tetragonal thallium cadmium trifluoride (space group P4/nmm) | HSE06 | calculated bandgap energy 3.9 eV
U2GeSe (space group C2/c) | r2SCAN+D4 | calculated bandgap energy 0.0 eV
Cs2HfI4Cl2 (space group C2/m) | HSE06 | calculated bandgap energy 3.2 eV
Li2Mo3Se4 (space group P1) | HSE06 | calculated bandgap energy 2.0 eV
cubic MgInF₃ (space group Pm3̄m) | r2SCAN+rVV10 | calculated bandgap energy 3.1 eV
tetragonal Hg₂TlI (space group I4/mmm) | HSE06 with spin-orbit coupling | calculated bandgap energy 0.0 eV
orthorhombic Sr₂Ca₃Cr₂O₇ (space group Immm) | HSE06 | calculated bandgap energy 2.6 eV
rhombohedral trimagnesium dinitride (space group R3̄c) | HSE06 | calculated bandgap energy 2.3 eV [lab value: Mg3N2 (Ia-3): band gap = 2.8 eV]
hexagonal Ti₉GeAs₈ (space group P6̄m2) | HSE06 | calculated bandgap energy 0.0 eV
monoclinic Gd₈CuGa₇O₂₄ (space group P2₁/c) | HSE06 | calculated bandgap energy 2.7 eV
cubic perovskite CsCaF3 (space group Pm-3m) | HSE06 | calculated bandgap energy 9.2 eV
CsAlSe2 (space group C2/c) | HSE06 | calculated bandgap energy 3.8 eV
YAlSe2 (space group R-3m) | HSE06 | calculated bandgap energy 0.1 eV
tetragonal thallium indium telluride | HSE06 | calculated bandgap energy 1.2 eV [lab value: band gap = 0.86 eV (indirect)]
tetragonal Ca₃GeO₅ (space group P4/ncc) | HSE06 | calculated bandgap energy 4.9 eV
orthorhombic Cs₂Mn₂ZnAlAs₄ (space group C222) | r2SCAN | calculated bandgap energy 0.0 eV
Y3BiO6 (space group Ia-3) | HSE06 with spin-orbit coupling | calculated bandgap energy 3.2 eV
orthorhombic CsCuZrSe₂S (space group Cmcm) | DD-r2SCANH with spin-orbit coupling | calculated bandgap energy 1.3 eV
triclinic KNaGa₂Ti₄O₁₂ (space group P1̄) | HSE06 | calculated bandgap energy 4.8 eV
In3AlO6 (space group Ia-3) | HSE06 | calculated bandgap energy 3.1 eV
Ba2ScTeO6 (space group Fm-3m) | r2SCAN | calculated bandgap energy 0.0 eV
BaP2N4 (space group P6322) | HSE06 | calculated bandgap energy 4.2 eV
monoclinic InGa₃(BO₃)₄ (space group C2/c) | r2SCAN+rVV10 | calculated bandgap energy 3.7 eV
Ge2SeS2 (space group P21/c) | r2SCAN | calculated bandgap energy 2.0 eV
orthorhombic RaSi (space group P2₁2₁2₁) | HSE06 | calculated bandgap energy 0.1 eV
orthorhombic argentic fluoride (space group Fmm2) | HSE06+D3 | calculated bandgap energy 2.7 eV [lab value: AgF2 (alpha-AgF2, Pbca): band gap = 2.2 eV (ceramic, spectroscopic ellipsometry)]
tetragonal Si₃C (space group I4̄2d) | HSE06+D3 | calculated bandgap energy 1.2 eV
triclinic Li₁₂Cu₁₀Te₁₁ (space group P1) | an optimally tuned hybrid with spin-orbit coupling | calculated bandgap energy 2.3 eV
tetragonal Ti₂RuPd₂ (space group I4/mmm) | r2SCAN | calculated bandgap energy 0.0 eV
monoclinic Rb₃Ac₂AuS₄ (space group P2₁/c) | HSE06 | calculated bandgap energy 1.8 eV
hexagonal Ti₄PbC₃ (space group P6₃/mmc) | r2SCAN | calculated bandgap energy 0.0 eV
triclinic MoSeCl (space group P1̄) | HSE06 | calculated bandgap energy 1.5 eV